DFT results

Nb2WVS8 [Cmmm, No. 65] by DFT-HSE06 (remark: doubtful: it includes the strain energy of another functional's geometry) -> formation energy from the elements -0.82 eV/atom
Ti3MoGe2 [P-3m1, No. 164] by RPA@r2SCAN -> formation energy from the elements -0.49 eV/atom
Ir2Sn [Pnma] by N12 -> formation energy from the elements -0.11 eV/atom
MgNi2Al [P63/mmc, No. 194] by DFT-HSE06 -> formation energy from the elements -0.35 eV/atom
A15 Nb3Al by SG4 -> formation energy from the elements -0.19 eV/atom; vs lab value: formation enthalpy -77 kJ/mol (powder, 298 K, Knudsen effusion vapour pressure)
ordered InTe0.5Se0.25S0.25 [R3m, No. 160] by rVV10 -> formation energy from the elements -0.39 eV/atom
HfZrTaS6 [P3m1, No. 156] by rev-vdW-DF2 -> formation energy from the elements -1.51 eV/atom
Hf2TiNiSi4 [Pmm2, No. 25] by RPA@r2SCAN -> formation energy from the elements -0.33 eV/atom
Al5InSb2As4 [P3m1] by DFT-HSE06 (remark: doubtful: it includes the strain energy of another functional's geometry) -> formation energy from the elements -0.45 eV/atom
CuSn4 [P3121, No. 152] by DFT-r2SCAN -> formation energy from the elements 0.16 eV/atom
Hf2Co [I4/mcm] by DFT-PBEsol -> formation energy from the elements -0.31 eV/atom
Fe6PtPd [C2/m, No. 12], C2/m configuration by DFT-PBEsol -> formation energy from the elements 0.03 eV/atom